With MN12-SX, we obtain for α-germanium monotelluride (ε_[1$\bar{1}$00] = -1%, uniaxial) a calculated min. direct gap of 1.718 eV.

With HSE06, we obtain for monoclinic AgYCaSrSe$_4$ [P2/m] ((001) plane strained biaxially by +1.6%) a calculated min. direct gap of 2.312 eV.

Calculations on monoclinic strontium selenide (SrSe$_4$) [C2/c] with HSE06 (remark: doubtful: this method may have relaxed the cell to another structure than the given one) yield a calculated min. direct gap of 1.859 eV.

Calculations on tetragonal magnesium lithium nitride (MgLiN) [P4$_2$/mmc] with HSE06 yield a calculated min. direct gap of 2.061 eV. As measured, MgLiN (alloy, Fm-3m) has a band gap of 3.2 eV (photoacoustic spectroscopy).